DFT results

| Compound | Space group | System | Method | Remark | Result | experimental value |
|---|---|---|---|---|---|---|
| Pb2MgSeTe2 | P3m1 | In substituting for Pb (next to 6 Te), 1 in 8 | DFT-HSE06 | doubtful | net spin magnetic moment per cell 0.500 μB; maximum spin magnetic moment on a single atom 0.124 μB | - |
| Ni | Fm-3m | (111) surface, 6.0 Å film | SevenNet-l3i5 (machine-learned potential) | - | surface energy γ 1.93 J/m² | Ni (Fm-3m): mean surface energy 2.28 J/m² (solid-vapor surface) |
| PdIrSi2 | #31 | (100) facet, 8.7 Å slab | DFT-PBE | - | theoretical energy band gap 0.00 eV | - |
| InP3 | R-3m | neutral P interstitial, 32-atom cell, In-rich | DFT-r2SCAN | doubtful: it includes the strain energy of another functional's geometry | defect formation energy 2.42 eV | - |
| potassium hexafluorobromate(V) (KBrF6) | #148 | - | DFT-PBEsol | - | cell volume per atom 15.1 Å3/atom | - |
| Ga3In3Se4Te2 | #8 | atomically thin sheet, 1 ML | PBE+D3(BJ) | - | orientationally averaged effective hole mass (harmonic average) 0.269 m_e | - |
| V2MnK2O7 | #113 | - | DFT (LDA) | - | maximum spin magnetic moment on a single atom 4.473 μB | - |
| GeSi3O8 | #10 | neutral Ge-site vacancy, 48 atoms per supercell | DFT-PBE | doubtful: the moment doesn't fit the electron count, so bands are partly filled on this k-mesh | net spin magnetic moment per cell 3.029 μB; maximum spin magnetic moment on a single atom 0.290 μB | - |
| ZnCd2Hg3S3Te3 | Cm | - | PBEsol+D3 | doubtful: it includes the strain energy of another functional's geometry | ΔH_mix relative to CdHgSTe (R3m) and ZnHgSTe (R3m) -0.288 meV per atom | - |
| RuIr3 | #44 | - | DFT-PBEsol | - | ρ 20.21 g/cm3; mean nearest-neighbour distance 2.677 Å; a-axis lattice constant 2.715 Å; b-axis lattice constant 8.710 Å; c 4.709 Å; mean nearest-neighbour (NN) distance of ruthenium for a coordination number of 12 2.699 Å | - |
| ZnMg4O5 | #87 | neutral O-site vacancy (next to 4 Mg and 2 Zn), vs. pure elements, 40 atoms/cell | SevenNet-l3i5 (machine-learned potential) | - | defect formation energy 5.38 eV | - |
| tetragonal SrHfO3 | I4/mcm | - | vdW-DF-C09 | - | theoretical energy band gap 4.07 eV | SrHfO3 (cubic perovskite, Pm-3m): band gap 6.1 eV |
| magnesium titanium trioxide (MgTiO3) | #12 | - | DFT-PBE | doubtful: it includes the strain energy of another functional's geometry | E_form -2.86 eV/atom | MgTiO3 (R-3): formation enthalpy -1570 kJ/mol (298 K, Kubaschewski's thermochemical tables) |
| stannic selenide (SnSe2) | #180 | - | r2SCAN+D3(BJ) | doubtful: it includes the strain energy of another functional's geometry | E_form -0.12 eV/atom | SnSe2 (P-3m1): formation enthalpy -125 kJ/mol (298 K) |
| beta-tritin tetranitride | - | - | DFT-PBEsol | - | a-axis lattice constant 8.851 Å; c 3.443 Å | - |
| bismuth antimonide (BiSb) | #160 | (11-20) facet, 11.1 Å slab | DFT-PBEsol | - | IP 4.39 eV | - |
| SnHfS4 | #4 | - | DFT-PBEsol | - | transverse wave speed cT in a polycrystalline solid 2.312 km/s; Debye characteristic temperature from elastic data 279.2 K | - |
| PdCo | #156 | - | DFT-PBE | - | density of states within about 0.4 eV of the Fermi energy 1.018 states/eV per atom; spin polarisation near the Fermi level -64.57 %; maximum spin magnetic moment on a single atom 1.990 μB | PdCo (phase not stated): ordered moment 1.97 μB (for Co, neutron diffraction) |
| pentatantalum trisilicide (Ta5Si3) | #69 | neutral Ta-site vacancy (4-fold site), supercell size: 32 atoms, chemical potential limit: Si-rich | MACE-MPA-0 (machine-learned potential) | - | defect formation energy 1.35 eV | - |
| Sn3SSe2 | P-3m1 | (10-10) surface, 3.6 Å film | DFT-PBEsol | - | surface energy γ 0.52 J/m² | - |
| tellurium (Te) | - | film, in (0001) orientation,, approximately 14 Å thick, with Se on the outermost Te sites | DFT-HSE06 | doubtful: this k-mesh is coarse for a metal | work function 5.46 eV | - |
| MnFeP2S6 | C2 | sheet, 1 layer | DFT (LDA) | - | density of states within about 0.2 eV of the Fermi energy 0.884 states/eV per atom; spin polarisation near the Fermi level -12.90 %; maximum spin magnetic moment on a single atom 3.821 μB | - |
| hexagonal Pd2Ge | #189 | - | SCAN | doubtful: it includes the strain energy of another functional's geometry | E_form -0.59 eV/atom | - |
| W3V2TiN6 | #44 | - | DFT (LDA) | doubtful: it includes the strain energy of another functional's geometry | E_form -1.26 eV/atom | - |